Calculations on Y2PtCd (Fm-3m, no. 225) with mBEEF yield a V/N of 23.2 Å³ per atom.
Calculations on HfNb4Mo (Amm2, no. 38) with PBEsol yield a V/N of 17.7 Å³ per atom.
With r²SCAN+SOC, we obtain for B3Al2P2Sb3 (R3m, no. 160) a V/N of 19.2 Å³ per atom.
Calculations on Ca6PtAg (Amm2, no. 38) (+0.75% uniaxial strain along [010]) with HSE12+SOC yield a V/N of 33.5 Å³ per atom.
With HISS, we obtain for Ge7C (Amm2, no. 38) a V/N of 19.5 Å³ per atom.
Calculations on barium calcium tungstate (C2/m, no. 12) with PBEsol yield a V/N of 14.6 Å³ per atom. Measurements on Ba2CaWO6 (I4/m) find a volume of 14.81 Å³/atom (diffraction).
With r2SCAN, we obtain for Hf2PdSi2 (Immm, no. 71) (at 4.5 GPa) a V/N of 16.1 Å³ per atom.
With PBEsol, we obtain for ZnIn2GeN4 (I-42m) a V/N of 13.3 Å³ per atom.
With PET-OMat-S (machine-learned potential), we obtain for FeSi-type RuGe (+2.25% biaxial strain in the (111) plane) a V/N of 15.1 Å³ per atom.
With HSE06+D3(BJ), we obtain for Ca2CdIBr5 (Cm, no. 8) (+1.2% uniaxial strain along [010]) a V/N of 31.4 Å³ per atom.
Calculations on CsScGeBr6 (P312, no. 149) (at 1 GPa) with SevenNet-0 (machine-learned potential) yield a V/N of 37.9 Å³ per atom.
Calculations on CaOs2Al3 (P4/mmm) with HSE06 yield a V/N of 16.5 Å³ per atom.
Calculations on TaPd2 (Immm, no. 71) (-0.75% uniaxial strain along [001]) with PET-OMat-S (machine-learned potential) yield a V/N of 15.9 Å³ per atom. As measured, unstrained TaPd2 (Immm) has a volume of 15.36 Å³/atom (diffraction).
With vdW-DF2, we obtain for KTlH2F4 (I422) a V/N of 15.5 Å³ per atom.
With revTPSS, we obtain for CaAgAl4 (F-43m, no. 216) a V/N of 19.4 Å³ per atom.
Calculations on IrCu2Al (F-43m, no. 216) with HSE06 yield a V/N of 12.9 Å³ per atom.